Simulation summary

1. CuGaSSe (space group Pmm2): GGA-PBEsol cell volume per atom 19.8 A^3/atom
2. NiAs-type SnCu (space group P6_3/mmc): r2SCAN+SOC computed E_g 0.00 eV
3. SnGe4STe4 (space group R3m), +1.5% uniaxial strain along [11-20], other dimensions held: rev-vdW-DF2 mean NN distance 2.826 Å, min. Te–1NN distance 2.843 Å, maximum first-shell bond length around tellurium 3.248 Å
4. ZnSnN2 (space group R3m): GGA-PBEsol mass density 6.508 g/cm^3, mean NN distance 2.039 Å, cell parameter a 3.383 Å, length of lattice vector c 16.38 Å, mean Sn-site bond distance (CN = 4) 2.092 Å
5. Sn3GeSi2N8 (space group Pm): GGA-PBEsol cell volume per atom 13.2 A^3/atom
6. Mg6SeTe5 (space group Cmmm): PET-MAD-S 1.6 (machine-learned potential) compression modulus 46 GPa
7. Sn6S5Se (space group C2/m): CHGNet 0.3.0 (machine-learned potential) cell volume per atom 25.5 A^3/atom
8. Ta3VS10 (space group Pmm2), at 2 GPa: optB88-vdW density of states within about 0.4 eV of the Fermi energy 0.459 states/eV per atom
9. Li8SnO6 (space group R-3): GGA-PBEsol static dielectric constant κ 11.1
10. TiNbSi2 (space group Cmmm): GGA-PBEsol maximum first-shell bond length around silicon 2.957 Å
11. MgSiSb2 (space group Pna2_1): GGA-PBEsol CBM effective mass 0.35 m_e
12. LiDyPCl (space group R3m): r2SCAN+D3(BJ) density of states within about 0.2 eV of the Fermi energy 0.813 states/eV per atom, mean magnitude of the group velocity on the Fermi surface 0.711 10⁵ m/s, spin polarisation of the electronic states near the Fermi level -96.27 %, maximum local spin moment 4.773 μB
13. BiAlS3 (space group R3c): GGA-PBEsol lowest Γ-point phonon frequency excluding acoustic modes (imaginary reported as negative) 62.90 cm⁻¹, mean electronic dielectric constant ε_∞ 10.74, direction-averaged n(0) 3.277
14. Hf3NbO8 (space group P2/m): GGA-PBEsol formation energy -3.35 eV/atom
15. TiS2 (space group P6_3mc): GGA-PBE density of states within about 0.2 eV of the Fermi energy 0.123 states/eV per atom
16. cubic La2O3 (space group Ia-3), +1.6% biaxial strain in the (111) plane: GGA-PBEsol ΔE vs. the undeformed cell 5.366 meV/atom, half-trace of the in-plane stress tensor (compression negative) 2.929 GPa
17. B2 YRh, under uniaxial strain of -2.25% in the [001] direction: GGA-PBEsol (remark: without LO-TO splitting) highest optical phonon frequency at Γ 149 cm⁻¹
18. MnIrB2P2 (space group P1): optB88-vdW (remark: doubtful: it includes the strain energy of another functional's geometry) formation energy -0.04 eV/atom
19. GeTi2O6 (space group C222): HSEsol computed E_g 5.25 eV
20. ordered MoS0.5Te1.5 (space group P3m1): rev-vdW-DF2 (remark: doubtful: the gap is so narrow that the bands may be inverted) CBM effective mass 0.83 m_e
21. brookite TiO2, sheared by +1.8% between the [010] and [001] axes: SevenNet-l3i5+D3(BJ) (machine-learned potential) ΔE vs. the undeformed cell 0.764 meV/atom, shear stress component 1.259 GPa
22. delta-TiN, under uniaxial strain of -0.5% in the [001] direction: PET-OMat-S (machine-learned potential) cell volume per atom 9.6 A^3/atom [experiment: unstrained TiN (Fm-3m): volume 9.51 Å³/atom (diffraction)]
23. SnPbSi2P2As2 (space group Cm): PET-MAD-S 1.6 (machine-learned potential) (remark: doubtful: it relaxed to a cell whose proportions differ from the given one's by over 8%) cell volume per atom 21.0 A^3/atom
24. Mg4Cu3O7 (space group R-3m): r2SCAN meta-GGA density of states within about 0.4 eV of the Fermi energy 0.419 states/eV per atom
25. ordered GaTe0.25Se0.25S0.5 (space group P3m1): PET-OMAD-S+D3(BJ) (machine-learned potential) cell volume per atom 22.6 A^3/atom
26. Na2MnZnSb2 (space group P-4m2), +1% biaxial strain in the (001) plane: GGA-PBE perpendicular strain ε_⊥ along the (001) normal -0.701 %
27. ordered BiOCl0.75Br0.25 (space group Amm2), (001) plane strained biaxially by +3%: HSE06@PBE computed E_g 3.26 eV
28. Ca2Zn3Se2Te3 (space group R3m): GGA-PBE (remark: without LO-TO splitting) highest optical phonon frequency at Γ 253 cm⁻¹
29. ordered In0.5Ga0.5P (space group P3m1), (0001) plane strained biaxially by -3%: GGA-PBEsol ΔE vs. the undeformed cell 21.35 meV/atom, half-trace of the in-plane stress tensor (compression negative) -5.242 GPa
30. H4FeO2Cl2 (space group C2/m), (010) plane strained biaxially by +0.5%: GGA-PBEsol cell parameter a 7.535 Å, b 8.351 Å, length of lattice vector c 3.471 Å, mass density 2.513 g/cm^3, mean NN distance 1.360 Å, min. Cl–1NN distance 2.134 Å [experiment: H4FeO2Cl2 (C2/m): a = 7.352, b = 8.561, c = 3.637 Å (298 K, X-ray powder diffraction, on the paper's own axes); unstrained H4FeO2Cl2 (C2/m): density 2.358 g/cm³]
31. Sn3Ta3C4Ge2 (space group P3m1): rev-vdW-DF2 cell volume per atom 18.2 A^3/atom
32. AgMnAs (space group P4/nmm): r2SCAN+rVV10 (remark: doubtful) density of states within about 0.2 eV of the Fermi energy 0.209 states/eV per atom